CeOTe (F-43m) was studied in PBE+D3(BJ), where its calculated energy gap equals 0.69 eV. BaSrCr2O6 (Fm-3m) was studied in PBEsol (remark: not the ground state), where its calculated energy gap equals 0.00 eV. Within PBEsol, NaLiS2 (sodium lithium sulfide) (P6_3/mmc) (-1.5% biaxial strain in the (0001) plane) is found to have a calculated energy gap of 0.75 eV. Al2As2In2NSb (Pmm2) was studied in PBE+D4, where its calculated energy gap equals 0.00 eV. Within PBE0, YYbAl2O6 (yttrium ytterbium aluminum oxide) (P-3m1) (remark: 4f levels left out) is found to have a calculated energy gap of 6.15 eV. BN (P63/mmc) (started as NiAs type) was studied in LDA, where its calculated energy gap equals 1.57 eV. In the lab, BN (hexagonal, P63/mmc) shows a band gap of 6.4 eV (approximate). Within HSE06, Ca2SnTiO6 (Pmm2) is found to have a calculated energy gap of 4.24 eV. low cristobalite (silicon dioxide) was studied in r2SCAN, where its calculated energy gap equals 6.15 eV. Measurements on SiO2 (amorphous, fused silica) find a band gap of 9.0 eV (298 K). Within LDA, InGaAlN3 (P3m1) is found to have a calculated energy gap of 0.95 eV. AlB2As3 (P3m1) was studied in HSE06, where its calculated energy gap equals 1.02 eV. Within r2SCAN, MgZn3Te4 (magnesium zinc telluride) (Amm2) (+0.75% biaxial strain in the (001) plane) is found to have a calculated energy gap of 1.74 eV. When unstrained MgZn3Te4 (alloy, F-43m) is measured, the band gap is 2.4 eV (UV-vis-NIR transmittance). Pb3S2Se3Sn2 (R3m) was studied in PBEsol (remark: doubtful: the gap is so narrow that the bands may be crossed or inverted), where its calculated energy gap equals 0.05 eV. InGaAlSb3 (indium gallium aluminum antimonide) (Imm2) (-2% biaxial strain in the (100) plane) was studied in r2SCAN, where its calculated energy gap equals 0.56 eV. GeO6Si2 (C2) (-1% biaxial strain in the (001) plane) was studied in HSE06@PBE, where its calculated energy gap equals 6.72 eV. BeZn3Te4 (beryllium zinc telluride) (Pm) was studied in HSE06@PBE, where its calculated energy gap equals 2.41 eV. SrCaSn2O6 (strontium calcium tin oxide) (Fm-3m) was studied in HSE03, where its calculated energy gap equals 2.95 eV.